{"formula": "Pd", "case": "+2.25% (001) biaxial strain", "xc": "LDA", "near-Fermi-level density of states (DOS, window half-width ≈ 0.2 eV) [states/eV per atom]": 2.088, "average Fermi velocity [10⁵ m/s]": 3.034, "ħω_p (directional average) [eV]": 7.523, "ωp (basal plane) [eV]": 7.536, "free-carrier plasma energy in the c direction [eV]": 7.496, "direction-averaged ρλ [10⁻¹⁶ Ω m²]": 4.069, "measured": "unstrained Pd (Fm-3m): plasma energy = 6.5 eV (crystalline, Drude fit), plasma energy = 6.5 eV (crystalline, Drude range up to 0.16 eV, damping 0.16 eV, optical)"}
{"formula": "gamma-TiAl", "case": "P = 6 GPa", "xc": "PBEsol", "near-Fermi-level density of states (DOS, window half-width ≈ 0.2 eV) [states/eV per atom]": 0.879, "average Fermi velocity [10⁵ m/s]": 3.772, "ħω_p (directional average) [eV]": 5.095, "ωp (basal plane) [eV]": 5.261, "free-carrier plasma energy in the c direction [eV]": 4.744, "direction-averaged ρλ [10⁻¹⁶ Ω m²]": 8.300}
{"formula": "NiCuAl₂", "sg": "P4/mmm", "case": "at the lattice parameters of RuCuAl₂", "xc": "r2SCAN", "near-Fermi-level density of states (DOS, window half-width ≈ 0.2 eV) [states/eV per atom]": 0.255, "average Fermi velocity [10⁵ m/s]": 8.870}
{"formula": "TaTi2C3", "sg": "P-3m1", "xc": "PBEsol", "near-Fermi-level density of states (DOS, window half-width ≈ 0.2 eV) [states/eV per atom]": 0.256, "ħω_p (directional average) [eV]": 5.254, "ωp (basal plane) [eV]": 5.141, "free-carrier plasma energy in the c direction [eV]": 5.474, "direction-averaged ρλ [10⁻¹⁶ Ω m²]": 11.86, "basal-plane resistivity scaling figure of merit (ρ0λ) [10⁻¹⁶ Ω m²]": 12.47}
{"formula": "NbTa₂C₃", "sg": "P-3m1", "case": "at the lattice parameters of HfTa₂C₃", "xc": "r2SCAN", "near-Fermi-level density of states (DOS, window half-width ≈ 0.2 eV) [states/eV per atom]": 0.324, "ħω_p (directional average) [eV]": 7.418, "ωp (basal plane) [eV]": 7.474, "free-carrier plasma energy in the c direction [eV]": 7.303, "direction-averaged ρλ [10⁻¹⁶ Ω m²]": 7.720, "ρ0λ along c [10⁻¹⁶ Ω m²]": 8.096}
{"formula": "rutile-type IrO₂", "xc": "r2SCAN", "near-Fermi-level density of states (DOS, window half-width ≈ 0.2 eV) [states/eV per atom]": 0.473, "ħω_p (directional average) [eV]": 3.893, "ωp (basal plane) [eV]": 4.199, "free-carrier plasma energy in the c direction [eV]": 3.194, "direction-averaged ρλ [10⁻¹⁶ Ω m²]": 12.07, "basal-plane resistivity scaling figure of merit (ρ0λ) [10⁻¹⁶ Ω m²]": 10.82}
{"formula": "Hf₂ZrC₂N", "sg": "P-3m1", "case": "at the lattice parameters of Hf₂TaC₂N", "xc": "r2SCAN", "near-Fermi-level density of states (DOS, window half-width ≈ 0.2 eV) [states/eV per atom]": 0.150, "ħω_p (directional average) [eV]": 5.538, "ωp (basal plane) [eV]": 6.047, "free-carrier plasma energy in the c direction [eV]": 4.345, "direction-averaged ρλ [10⁻¹⁶ Ω m²]": 15.47, "basal-plane resistivity scaling figure of merit (ρ0λ) [10⁻¹⁶ Ω m²]": 13.02}
{"formula": "Pd2Si", "sg": "P-62m", "xc": "PBE", "near-Fermi-level density of states (DOS, window half-width ≈ 0.2 eV) [states/eV per atom]": 0.222}
{"formula": "cubic TaC", "xc": "PBEsol", "near-Fermi-level density of states (DOS, window half-width ≈ 0.2 eV) [states/eV per atom]": 0.313, "average Fermi velocity [10⁵ m/s]": 9.604, "ħω_p (directional average) [eV]": 8.305, "direction-averaged ρλ [10⁻¹⁶ Ω m²]": 6.938, "measured": "plasma energy = 7.9 eV (fit to optical phase data)"}
{"formula": "SbBN2", "sg": "P-4m2", "case": "on the lattice of AlBN2", "xc": "PBE", "near-Fermi-level density of states (DOS, window half-width ≈ 0.2 eV) [states/eV per atom]": 0.374, "average Fermi velocity [10⁵ m/s]": 3.991}
{"formula": "Mo", "xc": "r2SCAN", "near-Fermi-level density of states (DOS, window half-width ≈ 0.2 eV) [states/eV per atom]": 0.568, "average Fermi velocity [10⁵ m/s]": 8.330, "ħω_p (directional average) [eV]": 8.664, "direction-averaged ρλ [10⁻¹⁶ Ω m²]": 6.248, "measured": "plasma energy = 5.78 eV (from infrared Drude fit, optical); Mo (Im-3m): product of resistivity and mean free path = 7.7 10⁻¹⁶ Ω m² (film, 295 K, by Fuchs' model, Fuchs-Sondheimer fit of resistivity against thickness)"}
{"formula": "omega-phase Ti", "xc": "optB88-vdW", "near-Fermi-level density of states (DOS, window half-width ≈ 0.2 eV) [states/eV per atom]": 1.029, "average Fermi velocity [10⁵ m/s]": 2.230, "ħω_p (directional average) [eV]": 3.206, "ωp (basal plane) [eV]": 3.187, "free-carrier plasma energy in the c direction [eV]": 3.245, "direction-averaged ρλ [10⁻¹⁶ Ω m²]": 13.65, "measured": "Ti (P63/mmc): plasma energy = 2.52 eV (Drude fit by eye to infrared optical constants)"}
{"formula": "rock-salt TiN", "sg": "Fm-3m", "case": "+1% uniaxial strain along [111]", "xc": "PBEsol", "near-Fermi-level density of states (DOS, window half-width ≈ 0.2 eV) [states/eV per atom]": 0.406, "average Fermi velocity [10⁵ m/s]": 7.246, "ħω_p (directional average) [eV]": 7.869, "ωp (basal plane) [eV]": 7.924, "free-carrier plasma energy in the c direction [eV]": 7.758, "direction-averaged ρλ [10⁻¹⁶ Ω m²]": 5.981, "measured": "unstrained TiN (Fm-3m): plasma energy = 7 eV"}
{"formula": "LaZn", "sg": "Pm-3m", "case": "P = 4 GPa", "xc": "PBE", "near-Fermi-level density of states (DOS, window half-width ≈ 0.2 eV) [states/eV per atom]": 0.973, "average Fermi velocity [10⁵ m/s]": 4.432}
{"formula": "Zr₃Si", "sg": "Pm-3m", "case": "at the lattice parameters of Zr₃Al", "xc": "r2SCAN", "near-Fermi-level density of states (DOS, window half-width ≈ 0.2 eV) [states/eV per atom]": 0.850, "average Fermi velocity [10⁵ m/s]": 3.612, "ħω_p (directional average) [eV]": 4.329, "direction-averaged ρλ [10⁻¹⁶ Ω m²]": 12.08}
{"formula": "CuWMoAl", "sg": "F-43m", "xc": "LDA", "near-Fermi-level density of states (DOS, window half-width ≈ 0.2 eV) [states/eV per atom]": 0.550, "average Fermi velocity [10⁵ m/s]": 5.205}
{"formula": "CaNi₂P₂", "sg": "I4/mmm", "case": "at the lattice parameters of YNi₂P₂", "xc": "LDA", "near-Fermi-level density of states (DOS, window half-width ≈ 0.2 eV) [states/eV per atom]": 0.428}
{"formula": "ZrMoN2", "sg": "P-6m2", "xc": "WC", "near-Fermi-level density of states (DOS, window half-width ≈ 0.2 eV) [states/eV per atom]": 0.527, "average Fermi velocity [10⁵ m/s]": 2.638}
{"formula": "body-centered cubic Rb", "case": "P = 4.5 GPa", "xc": "AM05", "near-Fermi-level density of states (DOS, window half-width ≈ 0.2 eV) [states/eV per atom]": 0.931, "average Fermi velocity [10⁵ m/s]": 5.729, "ħω_p (directional average) [eV]": 4.138, "direction-averaged ρλ [10⁻¹⁶ Ω m²]": 17.38, "measured": "Rb (Im-3m) at ambient pressure: plasma energy = 3.65 eV (from optical plasma edge, core polarisation neglected)"}
{"formula": "NbAlN₂", "sg": "P3m1", "xc": "PBEsol", "near-Fermi-level density of states (DOS, window half-width ≈ 0.2 eV) [states/eV per atom]": 0.432, "average Fermi velocity [10⁵ m/s]": 3.115, "ħω_p (directional average) [eV]": 3.215, "ωp (basal plane) [eV]": 3.258, "free-carrier plasma energy in the c direction [eV]": 3.126, "direction-averaged ρλ [10⁻¹⁶ Ω m²]": 16.57}
{"formula": "β-CoGa", "case": "at the lattice parameters of CoAl", "xc": "PBEsol", "near-Fermi-level density of states (DOS, window half-width ≈ 0.2 eV) [states/eV per atom]": 0.576, "average Fermi velocity [10⁵ m/s]": 2.683, "max. atomic spin moment ms [Bohr magnetons]": 0.000, "ħω_p (directional average) [eV]": 4.308, "direction-averaged ρλ [10⁻¹⁶ Ω m²]": 13.66}
{"formula": "AlB2-type ZrB₂", "sg": "P6/mmm", "xc": "PBEsol", "near-Fermi-level density of states (DOS, window half-width ≈ 0.2 eV) [states/eV per atom]": 0.104, "ħω_p (directional average) [eV]": 4.458, "ωp (basal plane) [eV]": 4.530, "free-carrier plasma energy in the c direction [eV]": 4.312, "direction-averaged ρλ [10⁻¹⁶ Ω m²]": 22.76, "basal-plane resistivity scaling figure of merit (ρ0λ) [10⁻¹⁶ Ω m²]": 22.04}
{"formula": "L12 ScAl₃", "sg": "Pm-3m", "case": "P = 20 GPa", "xc": "LDA", "near-Fermi-level density of states (DOS, window half-width ≈ 0.2 eV) [states/eV per atom]": 0.261, "average Fermi velocity [10⁵ m/s]": 8.545}
{"formula": "B2 NiGa", "case": "at the lattice parameters of NiAl", "xc": "PBEsol", "near-Fermi-level density of states (DOS, window half-width ≈ 0.2 eV) [states/eV per atom]": 0.420, "average Fermi velocity [10⁵ m/s]": 7.095, "max. atomic spin moment ms [Bohr magnetons]": 0.000}
{"formula": "TaW₃", "sg": "Pm-3m", "xc": "revPBE", "near-Fermi-level density of states (DOS, window half-width ≈ 0.2 eV) [states/eV per atom]": 1.362, "average Fermi velocity [10⁵ m/s]": 3.551}
{"formula": "InAlNSb", "sg": "R3m", "xc": "PBEsol", "near-Fermi-level density of states (DOS, window half-width ≈ 0.2 eV) [states/eV per atom]": 0.235, "ħω_p (directional average) [eV]": 3.071, "ωp (basal plane) [eV]": 3.418, "free-carrier plasma energy in the c direction [eV]": 2.220, "direction-averaged ρλ [10⁻¹⁶ Ω m²]": 33.22, "basal-plane resistivity scaling figure of merit (ρ0λ) [10⁻¹⁶ Ω m²]": 27.88}
{"formula": "ReC₂", "sg": "P6₃/mmc", "xc": "LDA", "near-Fermi-level density of states (DOS, window half-width ≈ 0.2 eV) [states/eV per atom]": 0.390}
{"formula": "HfZrCO", "sg": "P4/mmm", "xc": "PBEsol", "near-Fermi-level density of states (DOS, window half-width ≈ 0.2 eV) [states/eV per atom]": 0.350, "average Fermi velocity [10⁵ m/s]": 7.675, "Voigt–Reuss–Hill shear modulus [GPa]": 133.8, "E_Hill [GPa]": 339.0, "single-crystal elastic constant C11 [GPa]": 393.2, "single-crystal elastic constant C12 [GPa]": 232.6}
{"formula": "TiNb₂Al", "sg": "P4/mmm", "xc": "PBE", "near-Fermi-level density of states (DOS, window half-width ≈ 0.2 eV) [states/eV per atom]": 1.075, "average Fermi velocity [10⁵ m/s]": 2.553}
{"formula": "Be", "sg": "P6₃/mmc", "case": "P = 10 GPa", "xc": "PBE", "near-Fermi-level density of states (DOS, window half-width ≈ 0.2 eV) [states/eV per atom]": 0.048}
{"formula": "HfCu₂In", "sg": "Fm-3m", "xc": "AM05", "near-Fermi-level density of states (DOS, window half-width ≈ 0.2 eV) [states/eV per atom]": 0.317, "average Fermi velocity [10⁵ m/s]": 7.397}
{"formula": "W2Ta", "sg": "I4/mmm", "xc": "PBEsol", "near-Fermi-level density of states (DOS, window half-width ≈ 0.2 eV) [states/eV per atom]": 0.383, "average Fermi velocity [10⁵ m/s]": 8.227, "ħω_p (directional average) [eV]": 6.911, "ωp (basal plane) [eV]": 7.104, "free-carrier plasma energy in the c direction [eV]": 6.508, "direction-averaged ρλ [10⁻¹⁶ Ω m²]": 9.635}